{"compound": "half-Heusler HfRhAs", "space_group": "F-43m", "method": "PBEsol", "volume [Å³ per atom]": 18.0}
{"compound": "rhombohedral Co1 Ni1", "space_group": "#166", "method": "r2SCAN", "volume [Å³ per atom]": 10.6}
{"compound": "monoclinic Cu1 Mn1 Sr1 Te3", "space_group": "#11", "method": "PBEsol", "volume [Å³ per atom]": 26.0}
{"compound": "tetragonal Ag1 As1 Li2 S4", "space_group": "#121", "method": "HSE06", "volume [Å³ per atom]": 21.0}
{"compound": "CoNi4", "space_group": "I4/m", "method": "EAM (force field)", "volume [Å³ per atom]": 10.9}
{"compound": "monoclinic Hf1 O8 Ta1 Ti1 Zr1", "space_group": "#3", "method": "PBEsol", "volume [Å³ per atom]": 13.2}
{"compound": "Cd6Te4SSe", "space_group": "Cm", "method": "PBEsol", "volume [Å³ per atom]": 31.5}
{"compound": "triclinic Cu1 Nb1 O3", "space_group": "#2", "method": "PBEsol", "volume [Å³ per atom]": 12.3, "lab value": "Cu1 Nb1 O3 (C2/m): volume = 13.54 Å³/atom (diffraction)"}
{"compound": "CaY4Rh5", "space_group": "P4/mmm", "method": "SevenNet-0 (machine-learned potential)", "volume [Å³ per atom]": 20.5}
{"compound": "orthorhombic ordered Cd0.5Hg0.5S", "space_group": "#43", "method": "PBEsol", "volume [Å³ per atom]": 25.2}
{"compound": "monoclinic In1 Zr2", "space_group": "#12", "method": "r2SCAN", "volume [Å³ per atom]": 22.7}
{"compound": "monoclinic Cs1 K1 Li2 Se4 Ti1", "space_group": "#3", "method": "MACE-MPA-0 (machine-learned potential)", "volume [Å³ per atom]": 30.9}
{"compound": "RuPt", "space_group": "P4/mmm", "method": "r²SCAN-L", "volume [Å³ per atom]": 14.7}
{"compound": "monoclinic Ba1 Ga1 Li1 P2", "space_group": "#12", "method": "PBEsol", "volume [Å³ per atom]": 21.4}
{"compound": "hexagonal Al6 Co1 Ga2", "space_group": "#189", "method": "r2SCAN", "volume [Å³ per atom]": 15.6}
{"compound": "Hf2Pt2AlSb", "space_group": "I-42d", "method": "r2SCAN", "volume [Å³ per atom]": 20.5}
{"compound": "K2NiF4-type Sr2HfO4", "method": "PBEsol", "volume [Å³ per atom]": 15.0}
{"compound": "trigonal ordered Mg0.5Cd1.5Cu3Si", "space_group": "#156", "method": "MACE-MPA-0 (machine-learned potential)", "volume [Å³ per atom]": 14.9}
{"compound": "tetragonal hafnium germanate", "space_group": "#141", "method": "PBEsol", "volume [Å³ per atom]": 11.6, "lab value": "HfGeO4 (I41/a): volume = 10.34 Å³/atom (diffraction)"}
{"compound": "rhombohedral ordered Hg0.2Zn0.8Se0.4Te0.6", "space_group": "#160", "method": "Stillinger-Weber (force field)", "volume [Å³ per atom]": 26.9}
{"compound": "orthorhombic Al1 Hf1 Ru4 Ti2", "space_group": "#47", "method": "PBEsol", "volume [Å³ per atom]": 14.5}
{"compound": "cubic Hf1 Rh3", "space_group": "#221", "method": "PBEsol", "volume [Å³ per atom]": 14.8, "lab value": "volume = 14.96 Å³/atom (diffraction)"}
{"compound": "rhombohedral N1 Sn1 Y2", "space_group": "#166", "method": "PBEsol", "volume [Å³ per atom]": 20.2}
{"compound": "rhombohedral Bi1 Cu1 S2", "space_group": "#166", "method": "PBEsol", "volume [Å³ per atom]": 26.7, "lab value": "Bi1 Cu1 S2 (Pnma): volume = 21.81 Å³/atom (diffraction)"}